{"formula": "chalcostibite CuSbS2", "xc": "r2SCAN+D4", "volume [Å³ per atom]": 20.6, "experimental value": "volume = 20.69 Å³/atom (diffraction)"}
{"formula": "Li3Ca4RhN4", "sg": "Cmmm", "xc": "r²SCAN", "volume [Å³ per atom]": 15.6}
{"formula": "wurtzite InN", "sg": "P63mc", "xc": "HSE", "volume [Å³ per atom]": 15.4, "experimental value": "volume = 15.39 Å³/atom (diffraction)"}
{"formula": "Sc3MoC4", "sg": "Immm", "xc": "r²SCAN", "volume [Å³ per atom]": 11.9}
{"formula": "NaMgP", "sg": "P4/nmm", "xc": "r²SCAN", "volume [Å³ per atom]": 21.3}
{"formula": "GeTe", "sg": "R-3m", "xc": "r2SCAN+rVV10", "volume [Å³ per atom]": 28.5, "experimental value": "GeTe (Fm-3m): volume = 27.27 Å³/atom (diffraction)"}
{"formula": "BaY2Se4", "sg": "Pnma", "xc": "r2SCAN+rVV10", "volume [Å³ per atom]": 28.7}
{"formula": "GaThN", "sg": "Cmcm", "xc": "r²SCAN", "volume [Å³ per atom]": 20.9}
{"formula": "RbH2Br2Cl", "sg": "Imm2", "xc": "r2SCAN+rVV10", "volume [Å³ per atom]": 26.4}
{"formula": "CsSnSiH", "sg": "P3m1", "xc": "HSE", "volume [Å³ per atom]": 28.0}
{"formula": "Rb2W4O13", "sg": "P1", "xc": "r²SCAN", "volume [Å³ per atom]": 14.8}
{"formula": "MgAl2HfN4", "sg": "R-3m", "xc": "r²SCAN", "volume [Å³ per atom]": 11.1}
{"formula": "AsP", "sg": "R3m", "xc": "r²SCAN", "volume [Å³ per atom]": 26.4}
{"formula": "Y2RuIn", "sg": "P4/mmm", "xc": "r²SCAN", "volume [Å³ per atom]": 23.2}
{"formula": "KBr", "sg": "Pm-3m", "xc": "r²SCAN", "volume [Å³ per atom]": 31.4, "experimental value": "KBr (Fm-3m): volume = 35.94 Å³/atom (diffraction)"}
{"formula": "Cr3Si-type Nb3Pt", "xc": "r²SCAN", "volume [Å³ per atom]": 17.3, "experimental value": "volume = 16.96 Å³/atom (diffraction)"}
{"formula": "Ba2BeF6", "sg": "Fm-3m", "xc": "HSE", "volume [Å³ per atom]": 13.9}
{"formula": "LiCa2CuSb4", "sg": "P-4m2", "xc": "GGA-PBEsol", "volume [Å³ per atom]": 23.4}
{"formula": "RbMoSbO6", "sg": "Ima2", "xc": "r²SCAN", "volume [Å³ per atom]": 15.3}
{"formula": "In4Sn", "sg": "P3m1", "xc": "GGA-PBEsol", "volume [Å³ per atom]": 25.8}
{"formula": "SbNF8", "sg": "P1", "xc": "r2SCAN+D4", "volume [Å³ per atom]": 14.3}
{"formula": "Rb2Sr2W3O12", "sg": "R-3m", "xc": "r²SCAN", "volume [Å³ per atom]": 14.2}
{"formula": "LiCa4Al3N6", "sg": "C2", "xc": "r²SCAN", "volume [Å³ per atom]": 12.9}
{"formula": "PbTh2N2", "sg": "I4/mmm", "xc": "r²SCAN", "volume [Å³ per atom]": 23.9}
{"formula": "Cs3AsO4", "sg": "Pnma", "xc": "r2SCAN+rVV10", "volume [Å³ per atom]": 22.9, "experimental value": "volume = 23.30 Å³/atom (diffraction)"}
{"formula": "HfBr2", "sg": "P-3m1", "xc": "rev-vdW-DF2", "volume [Å³ per atom]": 24.1}
{"formula": "YNi2Be2", "sg": "I4/mmm", "xc": "r2SCAN+rVV10", "volume [Å³ per atom]": 13.2}
{"formula": "NaLi4InO4", "sg": "P2/m", "xc": "r2SCAN+rVV10", "volume [Å³ per atom]": 9.5}
{"formula": "AgZn2GaSe4", "sg": "I-4", "xc": "r²SCAN", "volume [Å³ per atom]": 23.8}
{"formula": "CsScF4", "sg": "P4/mmm", "xc": "r²SCAN", "volume [Å³ per atom]": 18.7}
{"formula": "Rb2Ge2O5", "sg": "R-3c", "xc": "r2SCAN+rVV10", "volume [Å³ per atom]": 19.1}
{"formula": "LaMgGa", "sg": "P-62m", "xc": "r²SCAN", "volume [Å³ per atom]": 25.6, "experimental value": "volume = 25.56 Å³/atom (diffraction)"}